Calculated properties

B$_4$Co$_5$Fe$_3$ [Amm2, orthorhombic] / PET-OMat-S (machine-learned potential) / K$_0$ 242 GPa
CHf$_2$N$_3$Ti$_6$ [C2/m, monoclinic] / PET-MAD-S 1.6 (machine-learned potential) / K$_0$ 182 GPa
Zr2N2O [I4/mmm] / SevenNet-l3i5 (machine-learned potential) / K$_0$ 142 GPa
CGe$_3$ [Cm, monoclinic] / GFN1-xTB (tight binding) / K$_0$ 93 GPa
rock-salt NZr / PBEsol / K$_0$ 270 GPa; vs expt.: bulk modulus = 248 GPa
beta-Co / CHGNet 0.3.0 (machine-learned potential) / K$_0$ 121 GPa; vs expt.: bulk modulus = 187 GPa (fcc)
HfO$_8$Sn$_2$Ti [C2/m, monoclinic] / PBEsol / K$_0$ 207 GPa
FeNi$_3$Si$_8$ [Cmmm, orthorhombic] / PET-OMat-S (machine-learned potential) / K$_0$ 147 GPa
cubic O$_2$Ti [Fm-3m, cubic] / PET-MAD-S 1.6 (machine-learned potential) / K$_0$ 272 GPa; vs expt.: O2Ti (tetragonal): bulk modulus = 206 GPa (polycrystal, 293 K)
Ag$_{11}$CuSn$_4$ [Fmm2, orthorhombic] / PET-OMAD-S (machine-learned potential) / K$_0$ 93 GPa
AsBrCa$_2$ [P-6m2, hexagonal] / optB88-vdW / K$_0$ 33 GPa
GeSe$_2$ [I-42d, tetragonal] / PBE / K$_0$ 15 GPa
NaLiAl2Se4 [P4/mmm] / PBE / K$_0$ 56 GPa
rock-salt ScN [Fm-3m] / PBEsol / K$_0$ 215 GPa; vs expt.: bulk modulus = 221 GPa (powder, synchrotron XRD in a diamond anvil cell to 53.9 GPa)
Cr6GaPb [Pm-3] / PET-OMat-S (machine-learned potential) / K$_0$ 159 GPa
Cu [Fm-3m] / revTPSS / K$_0$ 178 GPa; vs expt.: bulk modulus = 140 GPa (293 K, soft)
CsOSeTi [Pmm2, orthorhombic] / MACE-MPA-0 (machine-learned potential) (remark: doubtful: it relaxed to a cell whose proportions differ from the given one's by over 8%) / K$_0$ 33 GPa
Ag$_2$InSe$_4$Y [I-4, tetragonal] / SevenNet-l3i5 (machine-learned potential) / K$_0$ 43 GPa
BiHf$_2$KO$_6$ [P4/mmm, tetragonal] / r2SCAN / K$_0$ 180 GPa
Co$_2$CuRu [Cm, monoclinic] / SevenNet-0 (machine-learned potential) / K$_0$ 183 GPa
BaCdF$_4$ [R-3m, rhombohedral] / PBEsol / K$_0$ 79 GPa
hexagonal O$_3$W [P6/mmm, hexagonal] / PBE / K$_0$ 181 GPa; vs expt.: O3W (P21/c): bulk modulus = 27 GPa
δ′-NNb [P6$_3$/mmc, hexagonal] / PBE / K$_0$ 306 GPa; vs expt.: NNb (hexagonal epsilon, P63/mmc): bulk modulus = 373 GPa (ceramic, 300 K, ultrasonic measurements)
AlAs$_6$Ga$_2$In$_3$ [P3m1, trigonal] / PBEsol / K$_0$ 61 GPa
ZnHgTe2 [P3m1], on the lattice of CdHgTe2 / PET-MAD-S 1.6 (machine-learned potential) / K$_0$ 24 GPa
cubic CsMnF3 [Pm-3m] / PET-OMat-S (machine-learned potential) (remark: not the ground state) / K$_0$ 57 GPa
CoFe$_2$Pd$_5$ [P4/mmm, tetragonal] / EAM (force field) / K$_0$ 194 GPa
hcp Al [P63/mmc] / r²SCAN+rVV10 / K$_0$ 90 GPa; vs expt.: Al (Fm-3m): bulk modulus = 75 GPa (293 K)
CdO$_8$Sn$_2$Zn$_3$ [Imm2, orthorhombic] / MACE-MPA-0 (machine-learned potential) / K$_0$ 135 GPa
SSeZr [P3m1, trigonal], on the lattice of SnSSe / PBE+D3(BJ) / K$_0$ 34 GPa
Cs$_2$Te [P6$_3$/mmc, hexagonal] / PBE+D3 / K$_0$ 13 GPa
Ag$_2$LiSn [Pm-3m, cubic] / PBEsol / K$_0$ 70 GPa